Formula & Space group & Case & Method & Remark & Result & measured \\
\hline
ZrAuGa2 & P4/mmm, no. 123 & point defect Cd_Ga, 1/16 substitution & GGA-PBEsol & - & density of states within about 0.4 eV of the Fermi level 0.393 states/eV per atom & - \\
Ti2CrMoC4 & P-1, no. 2 & - & HISS & - & density of states within about 0.4 eV of the Fermi level 0.151 states/eV per atom; largest spin moment on one atom 2.446 μB & - \\
CuI3 & P-1, no. 2 & neutral point defect V_I (site 3 of 3), 32-atom supercell & r²SCAN & - & density of states within about 0.4 eV of the Fermi level 0.632 states/eV per atom & - \\
(10-10) RhNi2Te6 surface & P-31m, no. 162 & 5.8 Å thin film & vdW-DF3-opt1 & - & density of states within about 0.2 eV of the Fermi level 1.022 states/eV per atom & - \\
CsSnSb & C2/m, no. 12 & - & GGA-PBEsol & - & formation energy -0.35 eV per atom & - \\
scheelite-type YVO4 & I41/a & Li substituting for V, 1 in 8 & HSEsol & - & calculated widest gap near the Fermi level 2.688 eV; calculated gap between filled and empty levels 2.688 eV; net spin moment of the cell 4 μB; largest spin moment on one atom 0.801 μB & undoped YVO4 (zircon, I41/amd): band gap = 3.8 eV (single crystal, optical absorption and reflectance) \\
Mn3Fe6CoPt2 & Pmm2, no. 25 & - & GGA-PBEsol & doubtful & density of states within about 0.4 eV of the Fermi level 1.044 states/eV per atom; spin polarisation near the Fermi level -9.70 %; largest spin moment on one atom 2.771 μB & - \\
chalcopyrite AgAlS2 & I-42d, no. 122 & point defect Rh_Ag, 1/10 substitution & r²SCAN & - & net spin moment of the cell 2 μB; largest spin moment on one atom 1.382 μB & - \\